## monoclinic ordered Sn$_{0.5}$Ge$_{0.25}$Si$_{0.25}$N in Cm
DFT (PBEsol) results
mean distance from the Sn site to its 4 nearest neighbours: 2.442 Å

## TaVWN3 in Amm2, at 3 GPa
PET-OMAD-S (machine-learned potential) results
volume: 9.7 Å³/atom

## rhombohedral AlBiO$_{3}$ in R32
DFT (PBE) results
formation energy: -1.84 eV/atom

## orthorhombic ordered TiIn$_{0.25}$Al$_{0.75}$ in Cmmm
DFT (PBEsol) results
density of states within about 0.2 eV of the Fermi level: 0.891 states/eV per atom

## La2TiO5 in Pnma, +2% biaxial strain in the (010) plane
DFT (PBEsol) results
volume: 15.4 Å³/atom
experimental value: unstrained La2TiO5 (Pnma): volume 15.47 Å³/atom (diffraction)

## trigonal InAl$_{5}$N$_{6}$ in P31m, +3% biaxial strain parallel to (0001)
DFT (PBE) results
strain normal to the (0001) plane: -1.760 %

## trigonal TiSiC$_{2}$ in P3m1
HSE06 hybrid DFT results
calculated smallest direct gap: 1.673 eV

## Zn6STe5 in Cm
DFT (PBE) results
lattice constant a: 15.89 Å
lattice constant b: 4.285 Å
lattice constant c: 10.20 Å
density: 5.277 g/cm³
mean distance to the nearest neighbour: 2.569 Å
β of the conventional cell: 105.8 °

## Ta3VO8 in Immm, at 20 GPa
DFT (PBEsol) results
density of states within about 0.4 eV of the Fermi level: 0.389 states/eV per atom
spin polarisation near the Fermi level: 20.67 %

## trigonal ordered In$_{0.5}$Ga$_{0.5}$P$_{0.5}$Sb$_{0.5}$ in P3m1, +2.4% biaxial strain parallel to (0001)
DFT-LDA results
volume: 27.3 Å³/atom

## HfTaSi4 in Amm2
DFT (PBEsol) results
volume: 15.3 Å³/atom

## rocksalt NaCl in Fm$\bar{3}$m, under an applied pressure of 1 GPa
r2SCAN meta-GGA results
volume: 21.1 Å³/atom
experimental value: NaCl (Fm-3m) at ambient pressure: volume 22.43 Å³/atom (298 K, diffraction)

## monoclinic Fe$_{3}$Mn$_{3}$HfSiGe$_{5}$ in P2
DFT (PBEsol) results
density of states within about 0.4 eV of the Fermi level: 0.686 states/eV per atom
spin polarisation near the Fermi level: -24.91 %
largest spin moment on one atom: 1.783 μB

## B1 AgCl, -1% biaxial strain parallel to (111)
DFT (PBE) results
lowest optical phonon at the zone centre (negative if imaginary): 92.29 cm⁻¹
mean electronic relative permittivity: 4.966
long-wavelength refractive index (mean over directions): 2.228
birefringence (extraordinary less ordinary index): 0.018
experimental value: unstrained AgCl (Fm-3m): electronic permittivity 4 (table mostly at 300 K), refractive index 2.0638 (at 600 nm, 297.05 K)

## monoclinic ordered LiTa$_{0.5}$Nb$_{0.5}$O$_{3}$ in C2, +1% uniaxial deformation along [001]
PET-MAD-S 1.6 (machine-learned potential) results
energy relative to the unstrained cell: 0.405 meV/atom
uniaxial stress, positive in tension: 1.073 GPa

## SnGe in F-43m
DFT (PBEsol) results
energy relative to the P3m1 structure: -51.93 meV/atom

## GeSi3C3Sn in Pm, +0.75% uniaxial strain along [001]
DFT-LDA results
volume: 13.6 Å³/atom

## rutile SnO$_{2}$, +1.5% uniaxial deformation along [100]
SevenNet-l3i5 (machine-learned potential) results
lowest optical phonon at the zone centre (negative if imaginary): 115.9 cm⁻¹

## hexagonal ordered Hf$_{0.5}$Zr$_{0.5}$ in P$\bar{6}$m2
SevenNet-l3i5 (machine-learned potential) results
elastic Debye temperature: 183.3 K

## trigonal ordered Ga$_{0.75}$Al$_{0.25}$P in P3m1, constrained to the Ga$_{3}$AlAs$_{4}$ lattice
GLLB-SC results
electron effective mass: 0.13 m_e

## Cr3Si-type PtV$_{3}$
r2SCAN meta-GGA results
density of states within about 0.2 eV of the Fermi level: 1.298 states/eV per atom

## tetragonal SiO$_{2}$ in I4/mmm, +1.5% biaxial (001) strain at constant perpendicular cell length
MACE-MPA-0 (machine-learned potential) results
energy relative to the unstrained cell: 6.339 meV/atom
mean in-plane stress, positive in tension: 3.694 GPa

## rhombohedral WSSe in R3m
optB88-vdW results
volume: 19.8 Å³/atom

## orthorhombic ordered W$_{0.5}$Mo$_{0.5}$S$_{0.5}$Se$_{1.5}$ in Pmn2$_{1}$, +0.5% biaxial strain parallel to (010)
PET-MAD-S 1.6+D3(BJ) (machine-learned potential) results
volume: 20.2 Å³/atom